formula  space group  case  measured  theory  remark  result
B2 TiRh  Pm-3m, cubic  -  -  DFT (PBE)  doubtful: the cell is unstable against strain in DFT  C11 146.3 GPa; C12 209.3 GPa; C44 60.26 GPa
fluorite-type NiSi2  -  under 1.5 GPa pressure  NiSi2 (Fm-3m) at ambient pressure: volume = 13.17 Å³/atom (diffraction)  PET-MAD-S 1.6 (machine-learned potential)  -  volume per atom 12.8 Å^3/atom
Rb2CdSe2O6  R-3m  -  -  DFT (PBEsol)  -  static dielectric constant 8.7
orthorhombic SnS  Pnma, orthorhombic  uniaxially strained by -1% along [001]  -  DFT (PBEsol)  without LO-TO splitting  maximum zone-center phonon frequency (no LO-TO splitting) 275 cm^-1
orthorhombic HfZr5Ti4Si6  Amm2, orthorhombic  -  -  PET-OMAD-S (machine-learned potential)  -  volume per atom 17.0 Å^3/atom
rhombohedral ordered CdSe0.5Te0.5  R3m, rhombohedral  biaxial ε_∥ = +3%, (0001) plane  -  DFT (PBE)  -  volume per atom 34.2 Å^3/atom
trigonal GeBi2Sb2Te7  P3m1, trigonal  -  -  rVV10  -  ΔE_f -0.16 eV per atom
monoclinic Ba2LaTaO6  C2/m, monoclinic  -  -  DFT (PBE)  -  lattice parameter a 10.58 Å; cell parameter along the b axis 6.131 Å; lattice parameter c 6.193 Å; density 6.974 g/cc; average nearest-neighbor distance ⟨d_NN⟩ 2.194 Å; interaxial angle β in the conventional cell 125.1 deg